Mn$_2$CoCuSb$_2$ [P-4m2] (double counting: fixed, kelvin: 600) was studied in PBEsol+DMFT at 600 K with a fixed double counting, where its proportion of states on the magnetic ions at the poorer edge of the DMFT band gap, defined as 0 if the gap is absent or set by a broad band equals 0.0 %.
Within r²SCAN+rVV10, potassium hexafluoroosmate(V) [R-3] is found to have a mean atomic volume of 13.9 Å^3/atom. Measurements on it find a volume of 15.14 Å³/atom (diffraction).
Within DFT-r2SCAN, SrGeN$_2$ [Cmce] is found to have a D$_{calc}$ of 5.16 g cm⁻³ and an energy of cohesion of 4.50 eV per atom.
Within r²SCAN+rVV10, CsVF6 [R-3] is found to have a mean atomic volume of 16.1 Å^3/atom.
CrV2O7 [C2/m] (element: Li) was studied in DFT-r2SCAN, where its average binding energy of interstitial Li equals 2.75 eV per atom, its V$_{avg}$ for Li intercalation equals 2.75 V, its relative volume change on filling with lithium equals -11.7 %, its lithium uptake in atoms per formula unit equals 2 and its decomposition energy after filling with lithium (negative if stable) equals 128 meV atom⁻¹.
Within r²SCAN with spin-orbit coupling, Ta$_4$Rh$_5$Sb$_5$ [I-4] is found to have an energy gap from the r2SCAN meta-GGA with spin-orbit interaction of 1.13 eV.
Within r²SCAN+rVV10, ScHCl$_2$ [P6$_3$/mmc] is found to have a magnetic moment of 0.00 μB per atom.
Li2MgS2 [P-4m2] was studied in DFT-HSE06, where its calculated minimum vertical gap between the valence and conduction bands equals 4.36 eV, its D$_{calc}$ equals 1.87 g cm⁻³ and its decomposition energy (negative if stable) equals 70 meV atom⁻¹.
tetragonal perovskite potassium niobate was studied in DFT-r2SCAN, where its mean atomic volume equals 13.0 Å^3/atom. Measurements on it find a volume of 12.98 Å³/atom (diffraction).
Within DFT-r2SCAN, ZnBe$_2$N$_2$ [P2/m] is found to have a formation enthalpy of -0.73 eV per atom.
Within DFT-r2SCAN, NaCuFe$_2$S$_4$ [P2$_1$] is found to have a mean atomic volume of 20.1 Å^3/atom.
Within r²SCAN+U, Tl$_2$CuFeF$_6$ [I4/mmm] is found to have a site magnetic moment (max.) of 3.99 μB, a magnetization of 0.00 T and a FM stabilisation energy against the most favourable competing order of -26 meV per magnetic atom.
Within DFT-r2SCAN, HfCo$_3$B$_2$ [P6/mmm] is found to have a formation enthalpy of -0.49 eV per atom.
RbReO4 [I-42m] was studied in optB86b-vdW, where its D$_{calc}$ equals 4.42 g cm⁻³. When RbReO4 (H0_4, I41/a) is measured, the density is 4.99 g/cm³.
Within DFT-PBE, ScTiPb [I4/mmm] is found to have a D$_{calc}$ of 7.33 g cm⁻³, a decomposition energy (negative if stable) of 32 meV atom⁻¹, an energy of cohesion of 4.37 eV per atom and a density of states at the Fermi level of 1.05 per eV per atom.
Cs$_2$TiGa$_2$As$_4$ [P4$_2$/mcm] was studied in r²SCAN+rVV10, where its mean atomic volume equals 28.3 Å^3/atom.